Crystal & Symmetry & Case & Functional & Result & expt. \\
\hline
orthorhombic perovskite barium metatitanate & - & P incorporated on the O sublattice (next to 2 Ti), 1 in 18 & PBE & lattice parameter a 4.302 Å; b-axis lattice constant 5.884 Å; cell parameter along the c axis 5.897 Å; average nearest-neighbor distance at the 2-coordinate dopant site 2.400 Å; change in average atomic volume 9.713 % & - \\
As$_2$CuNiSr & I-4m2 & - & PBEsol & lattice parameter a 4.131 Å; cell parameter along the c axis 10.34 Å; crystal density 6.771 g/cm³; ⟨d$_{NN}$⟩ 2.566 Å; shortest interatomic distance d$_{min}$ 2.403 Å & - \\
Zr2RuFeSe2 & R3m & As substituting for Se (next to 3 Fe, 1 Ru and 6 Zr), 12.5% As & PBE & lattice parameter a 4.222 Å; cell parameter along the c axis 20.81 Å; average nearest-neighbor distance at the 10-coordinate dopant site 2.799 Å; change in average atomic volume -0.037 % & - \\
AlAs$_4$Ga$_2$In & R3m & - & PBE & lattice parameter a 4.142 Å; cell parameter along the c axis 40.67 Å & - \\
ordered Sn$_{0.2}$Si$_{0.8}$ & C2/m & - & PBE & lattice parameter a 6.976 Å; b-axis lattice constant 4.029 Å; cell parameter along the c axis 16.68 Å & - \\
rutile titanium(IV) oxide & P4$_2$/mnm & W incorporated on the Ti sublattice, 1 in 8 & PBEsol & lattice parameter a 4.629 Å; cell parameter along the c axis 2.943 Å; average nearest-neighbor distance at the 6-coordinate dopant site 1.948 Å; change in average atomic volume 1.521 % & - \\
Ge$_{11}$Si & P3m1 & In incorporated on the Si sublattice, 1 in 4 & PBE & lattice parameter a 4.057 Å; cell parameter along the c axis 20.09 Å; average nearest-neighbor distance at the 4-coordinate dopant site 2.601 Å; change in average atomic volume 1.160 % & - \\
Cu2Sb-type manganese aluminum germanide & - & - & PBE & lattice parameter a 3.892 Å; cell parameter along the c axis 5.921 Å; crystal density 5.724 g/cm³; ⟨d$_{NN}$⟩ 2.535 Å; shortest interatomic distance d$_{min}$ 2.528 Å & a = 3.914 Å, density 5.65 g/cm³ (tetragonal) \\